{"formula": "BaAlIn2Ge", "sg": "#44", "xc": "r²SCAN", "volume [Å³ per atom]": 26.9}
{"formula": "fcc Cu", "case": "+2% uniaxial strain along [001]", "lab value": "unstrained Cu (Fm-3m): volume 11.81 Å³/atom (diffraction)", "xc": "MEAM (force field)", "volume [Å³ per atom]": 11.8}
{"formula": "SrCa2Tl2As4", "sg": "C2/m", "xc": "r²SCAN", "volume [Å³ per atom]": 30.1}
{"formula": "CoAgSn4", "sg": "#123", "xc": "rMS-RPBEl", "volume [Å³ per atom]": 22.3}
{"formula": "K2CaCl4", "sg": "#12", "case": "-1% biaxial strain in the (010) plane", "xc": "r²SCAN", "volume [Å³ per atom]": 28.4}
{"formula": "Na2SrSnBr6", "sg": "#146", "xc": "PBEsol", "volume [Å³ per atom]": 32.5}
{"formula": "Mo3SnS6Se2", "sg": "#156", "xc": "r2SCAN+D3(BJ)", "volume [Å³ per atom]": 19.6}
{"formula": "Cu4Ag4Ge", "sg": "#139", "xc": "SevenNet-0 (machine-learned potential)", "volume [Å³ per atom]": 15.2}